According to rev-vdW-DF2, iron(II) bromide (FeBr2) [P-3m1, #164] (on the lattice of FeCl2) has a density of states within about 0.2 eV of the Fermi level of 0.708 states/eV per atom, a mean Fermi velocity of 1.586 10⁵ m/s, a spin polarisation near the Fermi level of -99.01 % and a largest spin moment on one atom of 3.399 μB. When unstrained FeBr2 (CdI2 type, P-3m1) is measured, the ordered moment is 4.4 μB (for Fe, extrapolated to 0 K). According to non-SCC DFTB (tight binding), β-quartz silica (-0.5% uniaxial strain along [0001]) (remark: without LO-TO splitting) has a highest zone-center phonon of 1212 cm-1. When unstrained SiO2 (P42/mnm) is measured, the highest zone-centre phonon is 966.2 cm⁻¹ (Raman). At the PBEsol level, Cd2SiMoO7 [Cm, #8] (-3% uniaxial strain along [010]) shows a lattice constant a of 6.650 Å, a lattice constant b of 8.873 Å, a lattice constant c of 5.132 Å, a density of 5.124 g/cm³, a mean distance to the nearest neighbour of 1.795 Å and a shortest distance from Mo to its first shell of neighbours of 1.773 Å. At the LDA level, Sn2ZrTe3S2Se [P3m1] shows a volume of 26 Å³/atom. At the LDA level, ZnInMn6N2 [P4/mmm, #123] shows a density of states within about 0.2 eV of the Fermi level of 0.930 states/eV per atom, a spin polarisation near the Fermi level of -14.01 % and a largest spin moment on one atom of 1.058 μB. In experiments on ZnInMn6N2 (alloy, Pm-3m), the ordered moment is 2.49 μB (for Mn, 10 K, neutron powder diffraction). According to PET-OMAD-S (machine-learned potential), KSb2 [Fd-3m] has a volume of 31 Å³/atom. At the PBE+D3(BJ) level, ZnMg3O4 [Pm-3m, #221] shows a volume of 10 Å³/atom. At the PBEsol level, Al2In2PSb3 [Pmm2, #25] shows a formation energy of -0.1 eV/atom. According to PBEsol, GaAlMg3O6 [R3m, #160] has a density of 3.690 g/cm³, a mean distance to the nearest neighbour of 1.941 Å, a lattice constant a of 3.189 Å, a lattice constant c of 40.71 Å and a mean distance from the Al site to its 6 nearest neighbours of 2.051 Å. According to r2SCAN, ScAlN2 [P4/mmm] (-1.6% biaxial strain in the (110) plane) has an electron effective mass of 0.28 m_e. At the r2SCAN level, CsCl-type CdAg shows a bulk modulus of 88 GPa. According to PBEsol, AlV [P-6m2, #187] (+3% biaxial strain in the (0001) plane) (remark: without LO-TO splitting) has a highest zone-center phonon of 368 cm-1. According to PBE, Al3PAsSb [P3m1, #156] (remark: doubtful) has a mean electronic relative permittivity of 10.10 and a long-wavelength refractive index (mean over directions) of 3.178. At the PBEsol level, TaBiBa2O6 [R-3, #148] shows a volume of 16 Å³/atom. According to SevenNet-l3i5 (machine-learned potential), magnesium germanium arsenide (MgGeAs2) [Pna21, #33] has a lowest optical phonon at the zone centre (negative if imaginary) of 49.60 cm⁻¹. According to PBEsol, Ta3NbO8 [Immm, #71] (on the lattice of NbV3O8) has a mean distance to the nearest neighbour of 1.907 Å and a mean distance from the Ta site to its 6 nearest neighbours of 1.948 Å. At the PBEsol level, Sn2TiZr [Pmn21, #31] (-2.25% biaxial strain in the (010) plane) shows a calculated band gap of 0.0 eV. According to optB88-vdW, YScNi2Ga10 [Pmmm] has a volume of 17 Å³/atom. At the rev-vdW-DF2 level, PtSeTe [P3m1] shows a formation energy of -0.4 eV/atom. According to r2SCAN, ThIr5 [P6/mmm] has a lowest optical phonon at the zone centre (negative if imaginary) of 10.00 cm⁻¹. At the LDA level, a sheet of SnSe2 shows a calculated smallest direct gap of 1.023 eV. At the PET-OMat-S (machine-learned potential) level, Fe7Co [Im-3m] (-2.4% biaxial strain in the (001) plane) shows an energy relative to the unstrained cell of 9.777 meV/atom and a mean in-plane stress, positive in tension of -5.712 GPa. At the MACE-MPA-0 (machine-learned potential) level, HfWO4 [Cmmm, #65] (remark: doubtful: it relaxed to a cell whose proportions differ from the given one's by over 8%) shows a volume of 13 Å³/atom. According to MACE-MPA-0+D3(BJ) (machine-learned potential), AlGaN2 [P3m1, #156] (-0.75% biaxial strain in the (0001) plane) has a volume of 11 Å³/atom.